DFT results

| Crystal | Space group | Case | experimental value | Theory | Remark | Formation energy [eV/atom] |
|---|---|---|---|---|---|---|
| rhombohedral Al2Li3 | #166 | - | - | r2SCAN meta-GGA | doubtful: it includes the strain energy of another functional's geometry | -0.2 |
| cubic SnOS | #198 | - | - | DFT (PBE) | doubtful: it includes the strain energy of another functional's geometry | -0.7 |
| HfSiO4 | I41/amd | - | formation enthalpy -3.542 eV/atom (powder, 298 K, drop solution calorimetry) | DFT (PBE) | doubtful: it includes the strain energy of another functional's geometry | -3.1 |
| In2TeSe | Cm | sheet, 1 layer | - | r2SCAN+D3(BJ) | - | -0.5 |
| tetragonal NbTaNa2O6 | #123 | - | - | DFT (PBEsol) | - | -2.6 |
| In4GaSb5 | R3m | - | - | PET-OMAD-S (machine-learned potential) | - | -0.1 |
| post-perovskite IrCaO3 | - | - | - | r2SCAN meta-GGA | doubtful: it includes the strain energy of another functional's geometry | -1.9 |
| SnZrTe10 | - | freestanding sheet | - | DFT (PBE) | - | -0.2 |
| monoclinic Mg2GeSiO6 | #9 | - | - | rSCAN | doubtful: it includes the strain energy of another functional's geometry | -2.7 |
| monoclinic Nb4Ta4C5P3 | #8 | - | - | DFT (PBEsol) | - | -0.4 |
| tetragonal AlIn7N8 | #111 | - | - | PET-OMat-S (machine-learned potential) | - | -0.1 |
| orthorhombic Si2P2O | #36 | - | - | SevenNet-0 (machine-learned potential) | - | -0.8 |
| monoclinic Si2CO6 | #5 | - | - | DFT (PBEsol) | doubtful: it includes the strain energy of another functional's geometry | -2.2 |
| monoclinic W2NbS6 | #8 | - | - | PBE+D3(BJ) | - | -1.0 |
| monoclinic Ga2BP3 | #6 | - | - | SevenNet-0+D3(BJ) (machine-learned potential) | - | -0.3 |
| RbNiCl3 | P63/mmc | - | - | PET-OMat-S (machine-learned potential) | - | -1.4 |